antiperovskite Sc3AlC was studied in DFT (PBEsol), where its lattice constant a equals 4.471 Å. When Sc3AlC (Pm-3m) is measured, a = 4.48 Å (powder).
HfZrTaVTe8 (P2/m) was studied in PBE+D3(BJ), where its average DOS within approximately ±0.4 eV of the Fermi level equals 0.482 states/eV per atom, its DOS spin polarization near EF equals 21.99 % and its maximum site-projected spin moment equals 1.569 μ_B.
Pd4Se (P-42_1c) was studied in DFT-LDA, where its average DOS within approximately ±0.2 eV of the Fermi level equals 0.469 states/eV per atom.
Within DFT (PBEsol), the (11-20) surface of wurtzite AlN (P63mc) (6.2 Å film) is found to have an EA of 3.10 eV. Experimentally, AlN (P63mc) has an electron affinity of 1.9 eV.